ZrPt2SSe5 (space group No. 156) | r2SCAN+rVV10 | density: 7.519 g/cc | mean NN distance: 2.550 Å | cell parameter a: 3.712 Å | cell parameter along the c axis: 16.81 Å | ⟨d⟩ from the Zr site to its 6 NNs: 2.679 Å
HfV3C3Si (space group No. 160) | r²SCAN | density: 7.341 g/cc | mean NN distance: 2.141 Å | cell parameter a: 3.015 Å | cell parameter along the c axis: 34.08 Å | average distance from the V site to its first coordination shell: 2.063 Å
Pt3Ag5 (space group No. 65) | r²SCAN | density: 14.20 g/cc | mean NN distance: 2.795 Å | cell parameter a: 7.959 Å | cell length b: 8.333 Å | cell parameter along the c axis: 3.965 Å | minimum Pt–neighbor distance d_min: 2.757 Å
MnPt3Co2 (space group No. 25) | GGA-PBEsol | density: 15.78 g/cc | mean NN distance: 2.534 Å | cell parameter a: 2.681 Å | cell length b: 4.122 Å | cell parameter along the c axis: 7.216 Å | ⟨d⟩ from the Pt site to its 8 NNs: 2.628 Å
Rh10HfGe5 (space group Pm) | r²SCAN | density: 11.36 g/cc | mean NN distance: 2.472 Å | cell parameter a: 5.488 Å | cell length b: 4.016 Å | cell parameter along the c axis: 10.44 Å | conventional unit cell angle β: 93.55 deg
CuPbOS (space group No. 129) | r2SCAN+rVV10 | density: 6.485 g/cc | mean NN distance: 2.262 Å | cell parameter a: 3.615 Å | cell parameter along the c axis: 12.49 Å | ⟨d⟩ from the Pb site to its 4 NNs: 2.244 Å
Ga5AlSb3As3 (space group No. 156) | r²SCAN | density: 5.149 g/cc | mean NN distance: 2.525 Å | cell parameter a: 4.187 Å | cell parameter along the c axis: 20.51 Å | ⟨d⟩ from the Sb site to its 4 NNs: 2.618 Å
Fe2Pt3Al (space group No. 65), magnetic moments reversed on every other (100) plane | GGA-PBEsol | density: 14.69 g/cc | mean NN distance: 2.632 Å
Zr2Ta3Cr (space group R-3m) | r²SCAN | density: 11.38 g/cc | mean NN distance: 2.753 Å | cell parameter a: 5.666 Å | cell parameter along the c axis: 12.24 Å | ⟨d⟩ from the Ta site to its 12 NNs: 2.959 Å
InTe (space group Fm-3m), +1% uniaxial strain along [110] | r²SCAN | density: 6.634 g/cc | mean NN distance: 3.105 Å | shortest Te–neighbor distance in the first coordination shell: 3.105 Å | maximum first-shell Te–neighbour separation r_max: 3.126 Å | average lateral strain: -0.343 %; vs observed: unstrained InTe (I4/mcm): density 6.29 g/cm³ (298 K)
LaMnSi2 (space group No. 63) | GGA-PBEsol | density: 5.781 g/cc | mean NN distance: 2.538 Å | cell parameter a: 4.108 Å | cell length b: 17.52 Å | cell parameter along the c axis: 3.991 Å | ⟨d⟩ from the Mn site to its 4 NNs: 2.362 Å; vs observed: a = 4.191, b = 17.68, c = 4.073 Å (293 K, diffraction, on the paper's own axes)
Zr4Cu3 (space group No. 139) | r²SCAN | density: 7.246 g/cc | mean NN distance: 2.768 Å | cell parameter a: 3.250 Å | cell parameter along the c axis: 24.11 Å | average distance from the Zr site to its first coordination shell: 3.096 Å
Au3CuInBi (space group No. 156) | GGA-PBEsol | density: 13.53 g/cc | mean NN distance: 2.728 Å | cell parameter a: 4.348 Å | cell parameter along the c axis: 7.334 Å | average distance from the Au site to its first coordination shell: 3.122 Å
K2NaUBr6 (space group No. 225) | GGA-PBEsol | density: 3.744 g/cc | mean NN distance: 3.061 Å | cell parameter a: 11.32 Å | ⟨d⟩ from the Br site to its 2 NNs: 2.831 Å
Sr2NiO2Br2 (space group No. 139), magnetic moments reversed on every other (110) plane | rev-vdW-DF2 | density: 5.161 g/cc | mean NN distance: 2.474 Å
Co2NiSi2 (space group P3m1) | GGA-PBEsol | density: 6.273 g/cc | mean NN distance: 2.281 Å | cell parameter a: 3.557 Å | cell parameter along the c axis: 11.24 Å | ⟨d⟩ from the Co site to its 8 NNs: 2.320 Å
Sr2Mg2ZnHg3Si4 (space group No. 1) | GGA-PBEsol | density: 6.521 g/cc | mean NN distance: 2.672 Å | cell parameter a: 8.727 Å | cell length b: 8.751 Å | cell parameter along the c axis: 8.811 Å
K2ScTlBr6 (space group No. 146) | GGA-PBEsol | density: 3.807 g/cc | mean NN distance: 2.815 Å | cell parameter a: 7.853 Å | cell parameter along the c axis: 39.54 Å | average distance from the Br site to its first coordination shell: 2.644 Å
Os3Si (space group No. 225) | r²SCAN | density: 17.99 g/cc | mean NN distance: 2.618 Å | cell parameter a: 6.047 Å | ⟨d⟩ from the Os site to its 8 NNs: 2.618 Å
LiRhSe2 (space group No. 166) | r²SCAN | density: 6.068 g/cc | mean NN distance: 2.579 Å | cell parameter a: 3.727 Å | cell parameter along the c axis: 18.27 Å | ⟨d⟩ from the Li site to its 6 NNs: 2.769 Å
Hg2SnSiP4 (space group Aem2) | r²SCAN | density: 5.968 g/cc | mean NN distance: 2.347 Å | cell parameter a: 8.176 Å | cell length b: 8.167 Å | cell parameter along the c axis: 11.20 Å
NbPt2Ni (space group I4/mmm) | GGA-PBEsol | density: 15.72 g/cc | mean NN distance: 2.710 Å | cell parameter a: 3.833 Å | cell parameter along the c axis: 7.789 Å | ⟨d⟩ from the Nb site to its 12 NNs: 2.725 Å
MgTiO3 (space group No. 87) | r²SCAN | density: 2.967 g/cc | mean NN distance: 1.868 Å | cell parameter a: 12.96 Å | cell parameter along the c axis: 3.201 Å | ⟨d⟩ from the Mg site to its 5 NNs: 2.081 Å; vs observed: MgTiO3 (hexagonal, R-3): density 3.85 g/cm³ (298 K)
HfPt2 (space group I4/mmm) | r²SCAN | density: 18.40 g/cc | mean NN distance: 2.781 Å | cell parameter a: 3.432 Å | cell parameter along the c axis: 8.717 Å | ⟨d⟩ from the Pt site to its 10 NNs: 2.852 Å